DFT results

Task: estimate the DFT-PBEsol result for a (100) slab of Ru2NdGe2 [I4/mmm, tetragonal] (film thickness 4.2 Å) (remark: 4f levels left out).
Answer: calculated Eg 0.00 eV

Q: What does DFT-HSE06 give for a (010) slab of Ag2Y3Si4 [C2/m, monoclinic] (film thickness 8.4 Å)?
A: The calculated Eg is 0.00 eV.

Q: What does DFT-HSE06 give for a (100) slab of AlPt2ScCa [I-4m2, tetragonal] (film thickness 12.5 Å)?
A: The calculated Eg is 0.00 eV.

Q: What does DFT-HSE06 give for a (0001) slab of D019 Ir3Mo (film thickness 4.4 Å)?
A: The calculated Eg is 0.00 eV.

Q: What does DFT (LDA) give for AgRbI2 [I-4m2, tetragonal]?
A: The calculated Eg is 1.88 eV.

Task: estimate the DFT-r2SCAN result for the (100) surface of Pb3Sn2Se2Te3 [C2/m] (12.7 Å film).
Answer: calculated Eg 0.43 eV

Task: estimate the DFT-PBEsol result for a (100) slab of PtV3N [C2/m, monoclinic] (film thickness 4.4 Å).
Answer: calculated Eg 0.00 eV

Task: estimate the DFT-HSE06 result for the (10-10) surface of KCrS2 [P-3m1] (9.3 Å film).
Answer: calculated Eg 1.76 eV

Task: estimate the MS-PBEl result for PbGa2V8Si [I4/mmm, tetragonal].
Answer: calculated Eg 0.00 eV

Q: What does DFT-HSE06 give for a (001) slab of Ag6YMg5 [P2/m, monoclinic] (film thickness 14.2 Å)?
A: The calculated Eg is 0.00 eV.

Q: What does HSE12+SOC give for a (001) slab of bismuth cobaltite [Pnma, orthorhombic] (film thickness 10.6 Å)?
A: The calculated Eg is 2.04 eV.
When bulk BiCoO3 (tetragonal perovskite, P4mm) is measured, the band gap is 1.7 eV (powder, soft X-ray emission and absorption).

Task: estimate the HISS result for Pd6RhPtMn [Cm, monoclinic] (remark: not the ground state).
Answer: calculated Eg 0.00 eV